{"compound": "Cu2Mg7O9 (copper magnesium oxide)", "space_group": "P-1", "method": "DFT (r2SCAN)", "hole mass (at 4° from a) [m_e]": 4.4, "hole mass (at 11° from b) [m_e]": 19, "hole mass (at 11° from the normal to the ab plane) [m_e]": 40}
{"compound": "(ClF2)(AsF6)", "space_group": "C2/c", "method": "r²SCAN + spin-orbit coupling", "valence spin splitting [meV]": 0.00, "valence spin splitting coefficient α [eV Å]": 0.00, "conduction spin splitting [meV]": 0.00, "conduction spin splitting coefficient α [eV Å]": 0.00}
{"compound": "RbSb2Se4", "space_group": "P-1", "method": "hybrid DFT (HSE06)", "calculated least direct gap [eV]": 1.99, "calculated band gap with spin-orbit coupling [eV]": 1.57, "calculated least direct gap with spin-orbit coupling [eV]": 1.95}
{"compound": "La2AuSn2", "space_group": "C2/m", "method": "DFT (r2SCAN)", "states at the Fermi level per eV per atom of its element (La 5d)": 0.59, "states at the Fermi level per eV per atom of its element (La 4f)": 0.067, "states at the Fermi level per eV per atom of its element (Au 5d)": 0.057, "states at the Fermi level per eV per atom of its element (Sn 5s)": 0.022, "states at the Fermi level per eV per atom of its element (Sn 5p)": 0.23}
{"compound": "TaGa2", "space_group": "I41/amd", "method": "DFT (r2SCAN)", "mean Bader charge (Ta) [e]": 0.80, "mean Bader charge (Ga) [e]": -0.40}
{"compound": "Ca3Cl3P perovskite", "method": "r²SCAN + spin-orbit coupling", "conduction spin splitting coefficient α [eV Å]": 0.00}
{"compound": "CaAl2Sn2 intermetallic", "space_group": "P-3m1", "method": "DFT (r2SCAN)", "electrons per atom (filled shells, Al 3p)": 1.9, "band centre from the Fermi level (filled shells, Al 3p) [eV]": -4.16, "electrons per atom (filled shells, Sn 5s)": 1.4, "band centre from the Fermi level (filled shells, Sn 5s) [eV]": -7.76, "electrons per atom (filled shells, Sn 5p)": 3.4, "band centre from the Fermi level (filled shells, Sn 5p) [eV]": -2.73}
{"compound": "NiPt3B2 (nickel platinum boride)", "space_group": "Pm", "method": "DFT (r2SCAN)", "states at the Fermi level per eV per atom of its element (Ni 3d)": 0.41, "states at the Fermi level per eV per atom of its element (Pt 5d)": 0.18, "states at the Fermi level per eV per atom of its element (B 2p)": 0.16}
{"compound": "BiSbTe2", "space_group": "P3m1", "method": "r²SCAN+rVV10", "mean Bader charge (Bi) [e]": 0.55, "mean Bader charge (Sb) [e]": 0.38, "mean Bader charge (Te) [e]": -0.47}
{"compound": "Ag2Ba2CoO2Se2", "space_group": "I4/mmm", "method": "DFT (r2SCAN)", "largest spin moment within a sphere [μB]": 2.43, "lab value": "ordered moment = 3.97 μB (for Co, 5 K, powder neutron diffraction)"}
{"compound": "Li4Ba3Sb4 (lithium barium antimonide)", "space_group": "Immm", "method": "r²SCAN+rVV10", "reflectance (450 nm) [%]": 41, "reflectance (550 nm) [%]": 36, "reflectance (633 nm) [%]": 32, "reflectance (650 nm) [%]": 31}
{"compound": "LaSc5Ag4 intermetallic", "space_group": "P4/mmm", "method": "DFT (r2SCAN)", "electrons per atom (filled shells, La 5d)": 2.7, "band centre from the Fermi level (filled shells, La 5d) [eV]": -0.94, "electrons per atom (filled shells, La 4f)": 0.1, "band centre from the Fermi level (filled shells, La 4f) [eV]": -0.50, "electrons per atom (filled shells, Sc 3d)": 1.8, "band centre from the Fermi level (filled shells, Sc 3d) [eV]": -1.51}
{"compound": "La4Au2O9", "space_group": "Pbcn", "method": "DFT (r2SCAN)", "elastic constant (C11) [GPa]": 200, "elastic constant (C12) [GPa]": 74.2, "elastic constant (C13) [GPa]": 80.1, "elastic constant (C22) [GPa]": 162, "elastic constant (C23) [GPa]": 84.9, "elastic constant (C33) [GPa]": 196}
{"compound": "Sc2SnS (scandium tin sulfide)", "space_group": "R-3m", "method": "DFT (r2SCAN)", "electrons per atom (filled shells, S 3p)": 4.7, "band centre from the Fermi level (filled shells, S 3p) [eV]": -5.79}
{"compound": "Ti4NbIr intermetallic", "space_group": "C2/m", "method": "DFT (r2SCAN)", "formation energy [eV/atom]": -0.39}
{"compound": "SrCoGa3 intermetallic", "space_group": "P6_3/mmc", "method": "DFT (r2SCAN)", "nearest neighbours (Co–Ga) [Å]": 2.26, "nearest neighbours (Sr–Ga) [Å]": 3.15}